Simulation summary

r2SCAN gives the (10-10) surface of AuCuSb2 (space group P-3m1) (14.9 Å film) a vacuum work function of 4.51 eV.
PET-OMat-S (machine-learned potential) gives the tantalum niobium nitride TaNbN2 (space group Pmc21, No. 26) a bulk modulus B0 of 214 GPa.
HSE06@PBE gives the (100) surface of Ga4AlPAs4 (space group Imm2) (4.0 Å film) (remark: doubtful: the k-points may have missed a band edge, or a crossing of bands) a theoretical VBM–CBM gap of 2.41 eV.
PET-OMat-S (machine-learned potential) gives the molybdenum tungsten oxide MoWO6 (space group P-1, No. 2) a cell volume per atom of 14.0 Å³/atom.
MACE-MPA-0 (machine-learned potential) predicts that the tungsten chromium silicide WCr2Si6 (space group C222, No. 21) has an isotropic shear modulus μ (Hill approximation) of 153.4 GPa, a Young's modulus (Voigt–Reuss–Hill average) of 376.2 GPa, a Hill-averaged Poisson ratio of 0.226, an isotropic aggregate VP of 8.039 km/s, an aggregate shear-wave velocity VS of 4.785 km/s and a θD^el of 678.5 K.
PBEsol predicts that NiAs-type IrSn has a formation energy per atom of -0.23 eV per atom.
PBEsol gives IrNiSi2 (space group Pmm2) an a-axis lattice constant of 2.906 Å, a b-axis length of 3.470 Å, a c-axis length of 4.933 Å, a mass density of 10.25 g/cc, an avg. NN distance rNN of 2.358 Å and a shortest interatomic distance of 2.298 Å.
PBE predicts that Sn2SiGe3 (space group Cm, No. 8) has a formation energy per atom of 0.06 eV per atom.
PBEsol gives the (11-20) surface plane of SiGe (space group R-3m, No. 166) (4.0 Å slab, dangling bonds saturated with H) a CBM depth below vacuum of 3.03 eV.
PBEsol gives a two-dimensional structure of α-GeS (layer count 1) a theoretical minimum direct band gap of 1.750 eV. As measured, bulk GeS (Pnma) has a smallest direct gap of 1.6 eV (single crystal, room-temperature absorption).
r2SCAN gives the (11-20) surface plane of scandium gallium nitride ScGaN2 (space group P3m1, No. 156) (5.0 Å thin film) a theoretical minimum direct band gap of 1.929 eV.
PBE+D3 predicts that the (010) surface of Ga2AlP3 (space group Imm2) (11.7 Å film) (remark: doubtful: it includes the strain energy of another functional's geometry) has a surface formation energy of 0.91 J m⁻².
rev-vdW-DF2 predicts that the (100) surface plane of MnP-type PdSi (space group Pnma, No. 62) (8.3 Å thin film) (remark: doubtful: it includes the strain energy of another functional's geometry) has a surface formation energy of 1.75 J m⁻².
r2SCAN predicts that the (11-20) surface plane of Al2NP (space group P3m1, No. 156) (6.9 Å thin film) has a CBM depth below vacuum of 3.50 eV.
PBEsol predicts that the (11-20) surface plane of Ag2CuAl intermetallic (space group P3m1, No. 156) (4.2 Å thin film) has a theoretical VBM–CBM gap of 0.00 eV.
PBE predicts that a neutral N vacancy (next to 3 Hf and 3 Zr) in Hf2Zr2N3 (space group R3m) (28-atom cell) has an average nearest-neighbor outward relaxation at the defect site of 0.030 Å and a maximum change in position of a host atom of 0.082 Å.